Computed values

compound  space group  case  functional  V/N [Å³/atom]  experiment
trigonal Pd-In compound Pd₂In₃  #164  +1.2% strain applied along the [0001] axis  r²SCAN+SOC  20.0  -
Pb2MgSSe2  Imm2  -  DFT (LDA)  24.0  -
tetragonal YSi₂  -  -  HISS  18.9  YSi2 (P6/mmm): volume = 17.53 Å³/atom (diffraction)
rhombohedral In₄PSb₃  #160  -3% biaxial strain parallel to (0001)  PET-OMAD-S (machine-learned potential)  30.9  -
tetragonal Ca-Y-Pt compound CaYPt₂  #123  +1.5% strain applied along the [001] axis  MS0  21.3  -
trigonal Al₂GaNP₂  #156  +1% biaxial strain parallel to (0001)  DFT-PBEsol  17.1  -
trigonal YHf₂N₃ (yttrium hafnium nitride)  #164  -  DFT-HSE06  12.4  -
rhombohedral Ba₂BiI (barium bismuth iodide)  #166  -  PET-OMAD-S (machine-learned potential)  45.0  -
orthorhombic SiZr₂TiO₈  #35  -  DFT-r2SCAN  10.9  -
ZrNiCuAl  P-6m2  -  PET-OMat-S (machine-learned potential)  15.1  -
monoclinic MgCdZnTe₃ (magnesium cadmium zinc telluride)  #8  -  DFT-PBEsol  31.8  -
trigonal TiSnPtS₆ (titanium tin platinum sulfide)  #156  -  optB88-vdW  20.9  -
orthorhombic Al₂In₃P₃As₂  #44  +2% biaxial strain parallel to (001)  optB86b-vdW  25.2  -
Al2In2PAsSb2  Fmm2  +1% uniaxial strain along [100]  HSEsol  27.4  -
rhombohedral Ti-Mg compound Ti₃Mg₂  #166  -  DFT-r2SCAN  18.9  -
tetragonal In₂AsN  #123  8 GPa  DFT-HSE06  16.8  -
rhombohedral Sc₂ZnO₄ (scandium zinc oxide)  #160  -  r²SCAN-L  12.3  -
tetragonal Pb₄GeS₃Se₂  #107  -  DFT-HSE06  27.0  -
rhombohedral CuYSeTe  #166  -  GAM  30.4  -
monoclinic Au₂Ge₂BiSb  #6  -  DFT-r2SCAN  22.7  -
tetragonal V₂Si (vanadium silicide)  #140  -  DFT-PBEsol  12.9  -
orthorhombic K-Au-Bi compound K₂AuBi  #63  -  DFT-PBEsol  34.3  -
rhombohedral MgPbF₆ (magnesium lead fluoride)  #148  -  PBEsol+D3  13.1  volume = 13.88 Å³/atom (diffraction)
orthorhombic V-Cu compound V₃Cu  #65  20 GPa  DFT-HSE06  11.6  -